DFT results

With DFT (PBEsol), we obtain for Ni2CuO4 (Fd-3m) ((001) plane strained biaxially by +1.6%, remaining dimensions unchanged) a largest on-site spin moment of 0.192 μB and an E_strain of 5.410 meV/atom.

Calculations on Zn4PTe2Br (Pmm2) with DFT (PBEsol) yield a formation enthalpy of -0.30 eV atom⁻¹.

With SCAN, we obtain for CoPdB2 (P21/m) (remark: doubtful: it includes the strain energy of another functional's geometry) a formation enthalpy of -0.09 eV atom⁻¹.

Calculations on CuAg3Co2 (P2/m) (at p = 3 GPa) with DFT (PBE) yield a net magnetization of 0.55 μB per atom.

With PBE+U, we obtain for HfCoLi2F8 (I-4) a calculated E_CBM − E_VBM over the mesh k-points only (may exceed the true E_g, taken as 0 if below 0.1 eV) of 4.02 eV.

Calculations on Ga4Se3S (P3m1) (under +1.2% shear between [11-20] and [0001]) with HSE06@PBE yield a calculated direct band gap of 1.747 eV.

When MoB2 (R-3m) is measured, the density is 7.12 g/cm³ (rhomb) and a = 3.012, c = 20.94 Å (powder XRD). With DFT (PBE), we obtain for rhombohedral MoB2 a volumetric mass density of 7.098 g cm⁻³, a mean nearest-neighbour (NN) spacing of 1.936 Å, an a of 3.016 Å, a c of 20.95 Å and a closest interatomic contact involving molybdenum of 2.217 Å.

With GW (G0W0@PBE), we obtain for Zr2TiHfO8 (I-42m) a calculated electronic band gap of 5.38 eV.

Calculations on BiPtPdI (P3m1) with r2SCAN meta-GGA yield an average volume per atom of 23.6 Å³/atom.

With DFT (PBEsol), we obtain for Ga8P5Bi2Sb (R3m) an electronic DOS in a window of about ±0.4 eV centered on the Fermi energy of 0.122 states/eV per atom.

With MACE-MPA-0 (machine-learned potential), we obtain for IrRu2Co (P-6m2) a lowest optical phonon frequency at Γ (imaginary shown as negative) of 112.7 1/cm.

With PBE0@PBE, we obtain for GeSi2N4 (Pm) (+0.8% biaxial strain in the (001) plane) a calculated electronic band gap of 5.64 eV.

With DFT (PBE), we obtain for Zn3GeSSe2Te (Pm) a formation enthalpy of -0.47 eV atom⁻¹.

With SevenNet-l3i5 (machine-learned potential), we obtain for TaSi7C4Ge4 (P3m1) a formation enthalpy of 0.19 eV atom⁻¹.

Calculations on NbTiHfN3 (P3m1) with optB88-vdW yield a lowest optical phonon frequency at Γ (imaginary shown as negative) of 120.8 1/cm.

Calculations on Hf2SrCaO6 (P4/mmm) (at p = 10 GPa) with HSE06@PBE yield a calculated electronic band gap of 5.67 eV.

Measurements on unstrained TiO2 (P42/mnm) find a volume of 10.38 Å³/atom (diffraction). Calculations on TiO2(B) (C2/m) (+0.8% biaxial strain in the (001) plane) with Buckingham (force field) yield an average volume per atom of 12.1 Å³/atom.

With GLLB-SC, we obtain for TiHfSr2O6 (Amm2) (under biaxial strain of +1.5% in the (001) plane) an electron effective mass of 2.60 mₑ.

With DFT (PBE), we obtain for cubic Laves phase LuCo2 (Fd-3m) a net magnetization of 0.65 μB per atom.

When unstrained BiLiO3 (Pccn) is measured, the optical gap is 1.8 eV (diffuse reflectance). With HSE06@PBE, we obtain for BiLiO3 (R-3c) (under biaxial strain of -2% in the (0001) plane) a calculated electronic band gap of 1.80 eV.

Calculations on AlSbFe2O6 (R3) with DFT (PBEsol) yield a formation enthalpy of -1.66 eV atom⁻¹.

With DFT (PBEsol), we obtain for AlBNAs (R3m) (-1.5% biaxial strain in the (10-10) plane) an a of 3.252 Å, a c of 16.01 Å, a volumetric mass density of 4.351 g cm⁻³, a mean nearest-neighbour (NN) spacing of 1.778 Å, a shortest center-to-vertex distance in the B coordination polyhedron of 1.572 Å and a maximum distance from B to its first-shell neighbors of 1.572 Å.

With DFT (PBE), we obtain for B6P (R-3m) a calculated direct band gap of 2.510 eV.

Calculations on Al2In4As5Sb (Cm) (under biaxial strain of -2% in the (100) plane) with DFT (PBEsol) yield an E_strain of 8.376 meV/atom and an average in-plane normal stress (+ tensile, − compressive) of -2.348 GPa.

Calculations on BeS2 (Cccm) with r2SCAN meta-GGA yield a shear modulus (VRH average) of 13.85 GPa, an E_VRH of 37.31 GPa, a ν_VRH of 0.347, a speed of sound (longitudinal, polycrystalline) of 5.527 km/s, a speed of sound (shear waves, polycrystal) of 2.676 km/s and a Debye temperature derived from elastic moduli of 324.9 K.

With PBE+D3, we obtain for MgAlCH (P4/mmm) ([110] axis strained by +1.5%, remaining dimensions unchanged) an electronic DOS in a window of about ±0.2 eV centered on the Fermi energy of 0.105 states/eV per atom, an E_strain of 1.230 meV/atom and a σ (uniaxial, tension positive) of 3.044 GPa.

With PBE+U+D3, we obtain for CuAsC2O6 (R-3) a m_h* (harmonic average over directions) of 2.297 mₑ.

Calculations on Be3HgCdSe5 (Imm2) with DFT (PBE) yield an electron effective mass of 0.14 mₑ.

Calculations on SnZrBa2O6 (Fm-3m) (at p = 6 GPa) with rVV10 yield an average volume per atom of 14.4 Å³/atom.

Calculations on ZnMgAsF (P3m1) (at p = 4 GPa) with DFT (PBEsol) yield a volumetric strain of -7.336 %.

Calculations on Ge5SnN8 (I-4) with r2SCAN meta-GGA yield an electron effective mass of 0.21 mₑ.

With DFT (PBEsol), we obtain for CuAgCl2 (R-3m) (remark: without LO-TO splitting) a highest phonon wavenumber at q = 0 (without LO–TO splitting) of 218 1/cm.